Simulation summary

| Crystal | Symmetry | Case | Functional | Result | expt. |
|---|---|---|---|---|---|
| ordered Mg₀.₅Zn₀.₅Se | #186 | +3.6% (0001) biaxial strain | DFT (LDA) | lattice constant a 4.188 Å; lattice constant c 12.91 Å; density 4.193 g/cm³; mean distance to the nearest neighbour 2.476 Å; shortest distance from Se to its first shell of neighbours 2.424 Å; longest distance from Se to its first shell of neighbours 2.562 Å | - |
| Sb | Cmce | at 2 GPa | PBE+D3(BJ) | lattice constant a 4.308 Å; lattice constant b 11.74 Å; lattice constant c 4.426 Å; density 7.227 g/cm³; mean distance to the nearest neighbour 2.871 Å | Sb (Cmce): a = 4.3, c = 4.7 Å (film, 2.1 nm, LEED, on the paper's own axes); Sb (R-3m) at ambient pressure: density = 6.69 g/cm³ (300 K) |
| FeP₂F₁₂ | #122 | - | PBE+U | lattice constant a 7.382 Å; lattice constant c 14.86 Å | - |
| ordered In₀.₅Ga₀.₅Te | #123 | - | DFT (PBE) | lattice constant a 4.320 Å; lattice constant c 6.157 Å; density 6.354 g/cm³; mean distance to the nearest neighbour 3.055 Å | - |
| BiIn₂SbTe₆ | #160 | +2% (001) biaxial strain | PBE+D3(BJ) | lattice constant a 4.397 Å; lattice constant c 56.96 Å; density 6.927 g/cm³; mean distance to the nearest neighbour 3.015 Å; shortest distance from In to its first shell of neighbours 2.931 Å; longest distance from In to its first shell of neighbours 3.139 Å | - |
| In₃PAsSb | #8 | -1.2% (001) biaxial strain | DFT (PBE) | lattice constant a 14.48 Å; lattice constant b 4.376 Å; lattice constant c 12.62 Å; density 5.240 g/cm³; mean distance to the nearest neighbour 2.648 Å; shortest distance from P to its first shell of neighbours 2.576 Å | - |
| K₃BiNb₂O₉ | #99 | +3.6% (001) biaxial strain | DFT (PBE) | lattice constant a 4.249 Å; lattice constant c 12.25 Å; density 4.927 g/cm³; mean distance to the nearest neighbour 2.220 Å; shortest distance from Nb to its first shell of neighbours 1.915 Å; longest distance from Nb to its first shell of neighbours 2.125 Å | - |
| IrPtGeSi | P21/m | - | DFT (PBEsol) | lattice constant a 5.452 Å; lattice constant b 3.614 Å; lattice constant c 6.165 Å; density 13.34 g/cm³; mean distance to the nearest neighbour 2.425 Å; β of the conventional cell 90.60 ° | - |
| NbMoC₂ | #25 | -0.5% (001) biaxial strain | DFT (r2SCAN) | lattice constant a 2.832 Å; lattice constant b 2.969 Å; lattice constant c 5.180 Å; density 8.115 g/cm³; mean distance to the nearest neighbour 2.207 Å; shortest distance from C to its first shell of neighbours 2.184 Å | - |
| Ba₂ZnS₃ | #62 | -1% (001) biaxial strain | DFT (PBE) | lattice constant a 12.04 Å; lattice constant b 4.216 Å; lattice constant c 12.84 Å; density 4.444 g/cm³; mean distance to the nearest neighbour 2.643 Å; shortest distance from Zn to its first shell of neighbours 2.334 Å | Ba2ZnS3 (Pnma): a = 12.05, b = 4.21, c = 12.65 Å (diffraction, on the paper's own axes); unstrained Ba2ZnS3 (orthorhombic, Pnma): density = 4.5 g/cm³ (experimental) |
| LiAgSe | #129 | - | DFT (PBEsol) | lattice constant a 3.983 Å | - |
| Y₂Fe₁₇C₂ | #12 | - | DFT (PBE) | lattice constant a 9.630 Å; lattice constant b 8.564 Å; lattice constant c 6.475 Å; β of the conventional cell 98.70 ° | - |
| GaTe | - | two-dimensional crystal | DFT (PBEsol) | lattice constant a 4.051 Å; mean distance to the nearest neighbour 2.551 Å; height between the outermost atoms 4.990 Å; shortest distance from Ga to its first shell of neighbours 2.437 Å; longest distance from Ga to its first shell of neighbours 2.664 Å | - |
| HfNb₂N₃ | #164 | - | DFT (r2SCAN) | lattice constant a 3.139 Å; lattice constant c 7.726 Å; density 10.24 g/cm³; mean distance to the nearest neighbour 2.214 Å | - |
| GeSiCSn | #8 | +1.5% (001) biaxial strain | DFT (r2SCAN) | lattice constant a 13.70 Å; lattice constant b 3.171 Å; lattice constant c 7.125 Å; density 5.135 g/cm³; mean distance to the nearest neighbour 2.094 Å; shortest distance from C to its first shell of neighbours 1.801 Å | - |
| CrNiTe2 | P-3m1 | +3% uniaxial strain along [11-20] | DFT (PBEsol) | lattice constant a 3.955 Å; lattice constant c 5.543 Å; density 7.951 g/cm³; mean distance to the nearest neighbour 2.649 Å; shortest distance from Cr to its first shell of neighbours 2.699 Å; longest distance from Cr to its first shell of neighbours 2.772 Å | - |
| CdIn₂GeO₆ | #187 | at 5 gigapascals | DFT (r2SCAN) | lattice constant a 3.473 Å; lattice constant c 12.12 Å; density 6.695 g/cm³; mean distance to the nearest neighbour 1.977 Å; shortest distance from Cd to its first shell of neighbours 2.005 Å; longest distance from Cd to its first shell of neighbours 2.005 Å | - |
| KO₄Cl | #216 | at 4.5 gigapascals | DFT (PBE) | lattice constant a 7.202 Å; density 2.463 g/cm³; mean distance to the nearest neighbour 1.719 Å | KO4Cl (cubic, F-43m) at ambient pressure: a = 7.47 Å (high-temperature phase above 299.5 C), density = 2.177 g/cm³ (613 K, X-ray density, X-ray powder diffraction) |
| hexagonal CdTe | #186 | - | DFT (PBEsol) | lattice constant a 4.569 Å; lattice constant c 7.495 Å; density 5.884 g/cm³; mean distance to the nearest neighbour 2.801 Å | a = 4.57, c = 7.47 Å, density = 5.9 g/cm³ (wurtzite, 300 K) |
| Y₃Co₂Ge₂ | #57 | - | DFT (PBE) | lattice constant a 5.575 Å; lattice constant b 7.689 Å; lattice constant c 12.75 Å | - |
| Ba2BiNbO6 | P4/mmm | - | DFT (PBEsol) | lattice constant a 4.272 Å; lattice constant c 8.528 Å; density 7.176 g/cm³; mean distance to the nearest neighbour 2.242 Å | - |
| Li3FeN2 | Ibam | +0.5% uniaxial strain along [010] | DFT (PBEsol) | lattice constant a 4.752 Å; lattice constant b 9.446 Å; lattice constant c 4.610 Å; density 3.360 g/cm³; mean distance to the nearest neighbour 1.976 Å; shortest distance from N to its first shell of neighbours 1.889 Å | Li3FeN2 (Ibam): a = 4.872, b = 9.677, c = 4.792 Å (powder, X-ray diffraction, on the paper's own axes) |
| BaMnSb₂ | #139 | - | DFT (r2SCAN) | lattice constant a 4.477 Å; lattice constant c 24.75 Å; density 5.834 g/cm³; mean distance to the nearest neighbour 3.070 Å; shortest distance from Mn to its first shell of neighbours 2.769 Å; longest distance from Mn to its first shell of neighbours 2.769 Å | a = 4.53, c = 24.34 Å (diffraction) |
| BaSrTi2O6 | P4/mmm | +1.5% biaxial strain in the (001) plane | DFT (LDA) | lattice constant a 5.612 Å; lattice constant c 3.868 Å; density 5.680 g/cm³; mean distance to the nearest neighbour 2.121 Å; shortest distance from Sr to its first shell of neighbours 2.746 Å; longest distance from Sr to its first shell of neighbours 2.806 Å | - |
| IrCu₃ | #65 | at 12 gigapascals | DFT (r2SCAN) | lattice constant a 2.652 Å; lattice constant b 4.325 Å; lattice constant c 8.365 Å; density 13.25 g/cm³; mean distance to the nearest neighbour 2.429 Å; shortest distance from Ir to its first shell of neighbours 2.537 Å | - |
| In6SbAs2P3 | P31m | -2% biaxial strain in the (0001) plane | DFT (PBE) | lattice constant a 7.356 Å; lattice constant c 7.216 Å; density 5.172 g/cm³; mean distance to the nearest neighbour 2.608 Å; shortest distance from As to its first shell of neighbours 2.615 Å; longest distance from As to its first shell of neighbours 2.687 Å | - |
| Ba₄MnNbO₈ | #65 | - | PBE+U | lattice constant a 5.881 Å; lattice constant b 13.20 Å; lattice constant c 5.868 Å | - |
| ordered PbHf₀.₅Ti₀.₅S₃ | #25 | - | DFT (PBE) | lattice constant a 4.781 Å; lattice constant b 9.496 Å; lattice constant c 5.704 Å; density 5.343 g/cm³; mean distance to the nearest neighbour 2.453 Å; shortest distance from Ti to its first shell of neighbours 2.152 Å | - |
| TiSnS4 | Imma | +1% uniaxial strain along [001] | DFT (PBE) | lattice constant a 6.967 Å; lattice constant b 7.408 Å; lattice constant c 10.49 Å; density 3.618 g/cm³; mean distance to the nearest neighbour 2.483 Å; shortest distance from Sn to its first shell of neighbours 2.570 Å | - |
| Sc₁₂MnCoTe₄ | #189 | +0.75% (0001) biaxial strain | DFT (PBEsol) | lattice constant a 7.681 Å; lattice constant c 7.445 Å; density 5.081 g/cm³; mean distance to the nearest neighbour 2.807 Å; shortest distance from Co to its first shell of neighbours 2.581 Å; longest distance from Co to its first shell of neighbours 2.581 Å | - |
| AgAlSSe | R3m | +3% biaxial strain in the (0001) plane | DFT (PBE) | lattice constant a 4.208 Å; lattice constant c 19.56 Å; density 4.082 g/cm³; mean distance to the nearest neighbour 2.361 Å; shortest distance from S to its first shell of neighbours 2.174 Å; longest distance from S to its first shell of neighbours 2.174 Å | - |
| Ge₃N₄ | #159 | +3% (112̄0) biaxial strain | DFT (PBEsol) | lattice constant a 8.373 Å; lattice constant c 6.130 Å; density 5.021 g/cm³; mean distance to the nearest neighbour 1.853 Å; shortest distance from N to its first shell of neighbours 1.842 Å; longest distance from N to its first shell of neighbours 1.883 Å | unstrained Ge3N4 (P31c): a = 8.202, c = 5.941 Å (powder); unstrained Ge3N4 (α, P31c): density = 5.25 g/cm³ |